Simulation summary

[GGA-PBEsol] MoTaN₂ [Imm2, orthorhombic]: volume per atom = 10.3 Å³/atom
[MACE-MPA-0+D3(BJ) (machine-learned potential)] SrSnO3 [P4/mbm], -2.25% biaxial strain in the (001) plane: volume per atom = 13.1 Å³/atom; vs experimental value: unstrained SrSnO3 (Pnma): volume = 13.13 Å³/atom (diffraction)
[PET-OMAD-S (machine-learned potential)] TiZrMg₂S₆ [R3, rhombohedral], uniaxially strained by -3% along [11-20]: lowest q = 0 optical phonon frequency ν_opt (minus sign if imaginary) = 90.68 cm-1
[GGA-PBEsol] NiZr₃Si₄ [Pm, monoclinic], lattice fixed to that of Zr₃TiSi₄: DOS within ~0.2 eV of EF = 0.557 states/eV per atom
[LDA] GeReSe₄ [P3m1, trigonal], P = 1.5 GPa: calculated energy gap = 0.00 eV
[GW (G0W0 from LDA)] Li₃CsS₂ [P-3m1, trigonal], +2% (0001) biaxial strain, out-of-plane dimension fixed: calculated energy gap = 4.41 eV
[GGA-PBE] Pb₂SeTe [P4/mmm, tetragonal] (remark: doubtful: the gap is so narrow that the bands may be inverted): directionally averaged hole effective mass (harmonic mean) = 0.114 m₀
[MACE-MPA-0 (machine-learned potential)] TiZrBa₂O₆ [Pmm2, orthorhombic]: volume per atom = 14.5 Å³/atom